Formula, Symmetry, Case, experiment, Method, Remark, Result
Ruddlesden–Popper Sr3Ir2O7, Ccce, "under uniaxial strain of +2% in the [100] direction, other dimensions fixed", -, r2SCAN, doubtful, electronic DOS in a window of about ±0.4 eV centered on the Fermi energy 0.520 states/eV per atom; elastic strain energy 3.169 meV/atom
CaWO4, I41/a, ε_biax = -2% in the (001) plane, -, PBE, -, strain component in the direction normal to (001) 1.624 %
tetragonal BaTiO3, -, -, volume 12.85 Å³/atom (diffraction), revPBE+U, -, volume per atom 14 A^3/atom
Cs3CuO, P63/mmc, under uniaxial strain of -1% in the [1-100] direction, -, PET-OMAD-S+D3(BJ) (machine-learned potential), -, volume per atom 33 A^3/atom
ordered HfSn0.5Si0.25Ge0.25O4, P-4m2, under uniaxial strain of -2% in the [100] direction, -, PBEsol, "doubtful: the cells may differ in a second way, such as a distortion that only some of them made, so their differences needn't come from the stated change", lattice parameter c 6.512 Å; crystal density 7.532 g cm⁻³; mean NN distance 1.859 Å; minimum first-shell coordination distance d_min of Si 1.617 Å; distance from Si to its farthest first-shell neighbor 1.671 Å; average lateral strain 0.652 %
SbB7P8, Pmm2, -, -, r²SCAN+rVV10, -, electronic DOS in a window of about ±0.4 eV centered on the Fermi energy 0.225 states/eV per atom
NaBiO3, R3c, -, -, PBEsol, -, lowest zone-center optical phonon frequency (negative if imaginary) 146.9 cm^-1
CuCo7, P4/mmm, -, -, PBEsol, -, electronic DOS in a window of about ±0.2 eV centered on the Fermi energy 1.126 states/eV per atom; spin polarisation of the electronic states near the Fermi level -73.90 %; largest on-site spin moment 1.647 μB
YInN2, Cm, -, -, PET-OMat-S (machine-learned potential), -, lowest zone-center optical phonon frequency (negative if imaginary) 92.61 cm^-1
ordered In0.5Ga0.5S, P63mc, with the lattice vectors of InGaSe2, -, HSE06@PBE, -, calculated band gap 1.2 eV
CoMnV2O7, C2, under uniaxial strain of -3% in the [010] direction, -, PBEsol, -, net magnetization 0.7 μB/atom
NaLaHfPbO6, F-43m, -, -, r2SCAN, -, volume per atom 14 A^3/atom
ZrSe2, P21/c, -, -, GFN1-xTB (tight binding), -, volume per atom 23 A^3/atom
ordered Hf0.5Zr0.5O2, R-3m, -, -, PBE, -, volume per atom 11 A^3/atom
wurtzite InSb, -, under uniaxial strain of -1.5% in the [1-100] direction, -, PBEsol, "doubtful: differences from other cells or methods may come from unequal k-meshes, smearings or other settings", lowest zone-center optical phonon frequency (negative if imaginary) 27.71 cm^-1
Bi2RuTiO6, P4/mmm, -, -, PBE, -, net magnetization 0.0 μB/atom
ordered Ga0.5Al0.5As0.5Sb0.5, R3m, -, -, rev-vdW-DF2, -, volume per atom 27 A^3/atom
cubic CsGeI3, Pm-3m, -, -, AM05, -, G_H 11.45 GPa; aggregate Young's modulus Y (VRH) 28.58 GPa; C11 43.43 GPa; C12 6.62 GPa; C44 8.25 GPa
ordered GeS0.25Se0.25Te0.5, Pm, "-3% biaxial strain in (001), no Poisson relaxation", -, rev-vdW-DF2, -, elastic strain energy 15.33 meV/atom; avg. in-plane stress (+ = tension) -3.389 GPa
1T-NiTe2, P-3m1, -, -, LDA (VWN), -, electronic DOS in a window of about ±0.2 eV centered on the Fermi energy 0.532 states/eV per atom; avg. Fermi velocity v_F 5.977 10⁵ m/s
TiO2, P3221, ε_biax = -0.8% in the (0001) plane, "unstrained TiO2 (P42/mnm): highest zone-centre phonon 828 cm⁻¹ (300 K, polarised Raman)", Buckingham (force field), without LO-TO splitting, highest phonon wavenumber at q = 0 (without LO–TO splitting) 927 cm^-1
Ni3TeO6, R3, -, -, PBEsol, doubtful: the gap is so narrow that the bands may be inverted, hole eff. mass (directional harmonic avg.) 2.537 m₀
TiNbB4, P6/mmm, -, -, PBEsol, -, K_0 284 GPa
TaMoSTe3, P3m1, -, -, rev-vdW-DF2, -, volume per atom 24 A^3/atom